Compound & Symmetry & Case & Functional & Remark & Result & expt. \\
\hline
monoclinic ordered Sc$_{0.5}$Ga$_{0.5}$N & #8 & - & PBE & doubtful: it includes the strain energy of another functional's geometry & formation enthalpy -0.94 eV/atom & - \\
rhombohedral Br1 F2 Na1 & #166 & - & PBE+SOC & - & calculated band gap E$_{g}$ 2.31 eV & - \\
rhombohedral C2 Sc1 V1 & #166 & +2.4% biaxial strain in the (10-10) plane & PBE & - & length of lattice vector a 3.054 Å; lattice parameter c 15.79 Å; ρ$_{calc}$ 4.599 g/cm3; mean nearest-neighbor separation 2.148 Å; shortest V–X distance (X in the first shell) 2.101 Å; largest V–ligand distance in the first coordination shell 2.143 Å & - \\
orthorhombic Al5 Ti3 & #47 & - & PBEsol & - & largest Al–ligand distance in the first coordination shell 2.923 Å & - \\
S2 Zr1 & - & 2D sheet & rSCAN & - & conduction band minimum below the vacuum level 5.94 eV & - \\
monoclinic ordered W$_{0.75}$Mo$_{0.25}$O$_{3}$ & #8 & - & r2SCAN & - & length of lattice vector a 10.73 Å; b 10.74 Å; lattice parameter c 3.903 Å; ρ$_{calc}$ 6.203 g/cm3; mean nearest-neighbor separation 1.786 Å; angle between the a and c axes of the conventional cell 90.03 degrees & - \\
RbCaScN2 & P-4m2 & - & MACE-MPA-0 (machine-learned potential) & - & minimum optical phonon frequency ω$_{min}$ at the Γ point (imaginary modes negative) -58.26 cm^-1 & - \\
cubic Co1 Ga1 Mn1 Nb1 & #216 & - & PBE & - & electronic density of states at the Fermi level N(E$_{F}$) 0.084 states/eV per atom & - \\
orthorhombic Ag3 Li3 Sn2 & #25 & - & PBEsol & without LO-TO splitting & highest phonon wavenumber at q = 0 (without LO–TO splitting) 363 cm^-1 & - \\
orthorhombic Ca1 Cd1 O4 Zn2 & #38 & - & GW (G0W0@PBE) & - & calculated band gap E$_{g}$ 1.77 eV & - \\
monoclinic C2 N2 Sr1 Te2 & #15 & - & optB88-vdW & - & calculated band gap E$_{g}$ 2.34 eV & - \\
trigonal ordered CdS$_{0.5}$Se$_{0.5}$ & #156 & -1.5% biaxial strain in the (11-20) plane & Stillinger-Weber (force field) & - & mean atomic volume 25.7 Å³/atom & - \\
hexagonal Fe2 O9 Se3 & #176 & -1.5% uniaxial strain along [0001] & LDA+U & not the ground state & net spin moment 0.71 μB/atom & - \\
Hf3Zr2CN4 & R3m & +2% biaxial strain in the (10-10) plane & MACE-MPA-0 (machine-learned potential) & - & strain-induced change in total energy 14.02 meV/atom; mean in-plane stress σ$_{∥}$ (positive = tensile) 9.045 GPa & - \\
tetragonal BaTiO3 & P4mm & -3% uniaxial strain along [001] & SevenNet-0 (machine-learned potential) & - & mean atomic volume 13.3 Å³/atom & unstrained BaTiO3 (P4mm): volume 12.81 Å³/atom (298 K, diffraction) \\
trigonal ordered ZnSe$_{0.5}$Te$_{0.5}$ & #156 & - & PBEsol & - & minimum optical phonon frequency ω$_{min}$ at the Γ point (imaginary modes negative) 43.92 cm^-1 & - \\
Rb2CdSe2O6 & R-3m & - & revTPSS & - & electron band mass 0.64 m0 & - \\
cubic Al4 N3 P1 & #215 & - & B3LYP & doubtful: the step to a band edge, which was taken from another method's bands, may not hold here & calculated lowest direct band-gap energy E$_{dir}$ 1.264 eV & - \\
tetragonal Pd1 Rh1 & #123 & - & PBEsol & - & density of electronic states g(E) within roughly 0.2 eV on either side of the Fermi level 1.767 states/eV per atom; average Fermi velocity 3.593 10⁵ m/s & - \\
ZrCrMo4N6 & P3m1 & - & PET-OMat-S (machine-learned potential) & - & minimum optical phonon frequency ω$_{min}$ at the Γ point (imaginary modes negative) 90.54 cm^-1 & - \\
trigonal ordered W$_{0.5}$Mo$_{0.5}$N & #164 & +0.8% biaxial strain in the (10-10) plane & WC & - & mean atomic volume 10.1 Å³/atom & - \\
4H-Ge & - & - & Tersoff (force field) & - & arithmetic mean of the Voigt and Reuss shear moduli 58.07 GPa; Young's modulus (Voigt–Reuss–Hill average) 138.8 GPa; ΔE relative to P43212 -484.7 meV/atom; ν (Hill average) 0.195; empirically predicted hardness H$_{V}$ 8.769 GPa; aggregate compressional wave velocity V$_{P}$ 5.362 km s⁻¹ & Ge (Fd-3m): shear modulus 54.8 GPa, Young's modulus 132 GPa, Poisson's ratio 0.27 (298 K), longitudinal speed of sound 5400 m/s, or 5.4 km/s; Ge (diamond, Fd-3m): Knoop hardness 800 kgf/mm², or 7.85 GPa (298 K) \\
YBCO (YBa2Cu3O7) & - & -3% biaxial strain in the (010) plane & SevenNet-0 (machine-learned potential) & - & mean atomic volume 13.3 Å³/atom & unstrained YBa2Cu3O7 (Pmmm): volume 13.24 Å³/atom (diffraction) \\
orthorhombic Mo1 O5 V1 & #38 & - & vdW-DF-C09 & - & mean atomic volume 12.3 Å³/atom & Mo1 O5 V1 (P4/n): volume 13.30 Å³/atom (diffraction) \\
rhombohedral Bi1 Sb3 Se3 Te3 & #160 & -0.8% uniaxial strain along [100] & PBE+D3(BJ) & - & length of lattice vector a 4.155 Å; lattice parameter c 58.29 Å; ρ$_{calc}$ 6.788 g/cm3; mean nearest-neighbor separation 2.941 Å; shortest Se–X distance (X in the first shell) 2.810 Å; largest Se–ligand distance in the first coordination shell 3.072 Å & - \\
FePO3 & R3m & -1% biaxial strain in the (0001) plane & PET-OMat-S (machine-learned potential) & - & strain-induced change in total energy 1.910 meV/atom; mean in-plane stress σ$_{∥}$ (positive = tensile) -2.282 GPa & - \\
orthorhombic Ag1 Co1 Si2 & #26 & -1% biaxial strain in the (100) plane & PBEsol & - & largest Co–ligand distance in the first coordination shell 2.395 Å; lattice strain Δd/d$_{0}$ of the (100) planes 1.471 % & - \\
trigonal Cu7 In4 Ni1 & #164 & at 4 GPa & r2SCAN & - & mean atomic volume 14.1 Å³/atom & - \\
orthorhombic N2 Ta1 W1 & #25 & +1.5% biaxial strain in the (001) plane & PBEsol & - & density of electronic states g(E) within roughly 0.4 eV on either side of the Fermi level 0.394 states/eV per atom & - \\
tetragonal LaC$_{2}$ & - & at 2 GPa & revPBE+D3(BJ) & - & calculated band gap E$_{g}$ 0.00 eV & LaC2 (tI6 (CaC2 type), I4/mmm) at ambient pressure: band gap 0 eV (a metal, no gap) \\
Sb2Se & I41/amd & - & PET-OMAD-S (machine-learned potential) & - & bulk modulus B$_{0}$ 55 GPa & - \\
NbSi3C2Ge2 & P3m1 & - & PBEsol & - & density of electronic states g(E) within roughly 0.2 eV on either side of the Fermi level 0.274 states/eV per atom & - \\